First-principles data

[GGA-PBEsol] Rb [Im-3m], neutral H interstitial, 32-atom cell, from the pure elements: formation energy = -0.01 eV
[BLYP] InSc5N6(100) surface [C2/m, No. 12], 6.8 Å thick film (remark: doubtful: it includes the strain energy of another functional's geometry): surface energy = 0.95 J/m2
[PET-OMAD-S (machine-learned potential)] CrMoW2N4 [P-3m1, No. 164]: bulk modulus = 356 GPa
[GGA-PBEsol] SnNi2Sc2Te [R3m, No. 160]: calculated gap between filled and empty levels = 0.199 eV
[r²SCAN] Pd3Cu [I4/mmm] (remark: doubtful): density of states within about 0.4 eV of the Fermi level = 0.969 states/eV per atom
[RPBE] marcasite-type RuSb2 [Pnnm], Pb substituting for Sb, 1 in 16: calculated gap between filled and empty levels = 0.000 eV
[HSE06@PBE] β-gallium selenide, two-dimensional (2D) nanosheet, 1L: calculated smallest direct gap = 2.943 eV [measured: bulk GaSe (P63/mmc): smallest direct gap = 1.97 eV (powder, diffuse reflectance)]
[MACE-MPA-0 (machine-learned potential)] bcc lithium, neutral lithium self-interstitial (Li_i), 32-atom supercell, elemental reference states: formation energy = 0.70 eV
[SevenNet-l3i5+D3(BJ) (machine-learned potential)] PtSnS2Se2 [Pm, No. 6], two-dimensional (2D) nanosheet, 1L: cleavage energy = 0.48 J/m2
[GGA-PBEsol] V3B4 [Immm, No. 71]: lattice constant a = 2.965 Å, lattice constant b = 3.016 Å, lattice constant c = 13.14 Å, density = 5.541 g/cm³, mean distance to the nearest neighbour = 1.949 Å, shortest distance between two atoms = 1.725 Å [measured: a = 2.982, b = 3.06, c = 13.225 Å (295 K, diffraction, on the paper's own axes), density = 5.5 g/cm³ (specific gravity)]
[r2SCAN+D4] fcc magnesium: volume = 22.5 Å³/atom [measured: Mg (P63/mmc): volume = 23.79 Å³/atom (diffraction)]
[GGA-PBE] molybdenum diphosphide(100) surface [C2/m, No. 12], 14.9 Å thick film: work function = 4.60 eV
[vdW-DF-cx] SnTiF8 [Cmmm, No. 65]: calculated band gap = 3.77 eV
[GGA-PBE] Ca3GeO [Imma, No. 74], arsenic at the germanium position (AsGe), 1 in every 6 substituted: calculated gap between filled and empty levels = 0.000 eV, calculated widest gap near the Fermi level = 0.201 eV [measured: undoped Ca3GeO (Imma): band gap = 0.8 eV (powder, diffuse reflectance)]
[LDA] Al2Ag3Ni3 [Pmm2, No. 25], cadmium at the aluminum position (CdAl) (site 1 of 2), 25% Cd doping: density of states within about 0.4 eV of the Fermi level = 0.610 states/eV per atom
[GGA-PBEsol] TiTaSi4 [F222], Ge substituting for Si (14-fold site), 1 in 24: density of states within about 0.4 eV of the Fermi level = 0.278 states/eV per atom
[GGA-PBEsol] MgSrSe2 [R-3m, No. 166], neutral interstitial lithium atom (Li_i), biaxial ε∥ = -1.5% in (0001) ({111} in cubic indices), 28 atoms/cell: largest shift of a host atom = 0.253 Å
[GGA-PBE] WMoN2 [P3m1], (11-20) surface, 5.9 Å film: surface energy = 1.24 J/m2
[GGA-PBE] wurtzite zinc selenide: lattice constant a = 4.044 Å, lattice constant c = 6.641 Å [measured: a = 3.996, c = 6.54 Å (hexagonal)]
[WC] TiZrSrBaO6 [F-43m, No. 216]: volume = 13.2 Å³/atom
[HSE06@PBE] sodium thiophosphate, thin film exposing the (001) face, approximately 14 Å thick, indexed in the unit cell of the ordered structure: calculated smallest direct gap = 3.563 eV
[revPBE] MnNa2Cl4(010) surface [Pbam, No. 55], 6.0 Å thick film (remark: doubtful: it includes the strain energy of another functional's geometry): surface energy = 0.24 J/m2
[optB88-vdW] Ag3In [C2/m], (100) surface, 10.1 Å film: work function = 4.19 eV
[PBE+D4] CuCa2O2Br2, two-dimensional (2D) nanosheet (remark: doubtful): density of states within about 0.4 eV of the Fermi level = 0.113 states/eV per atom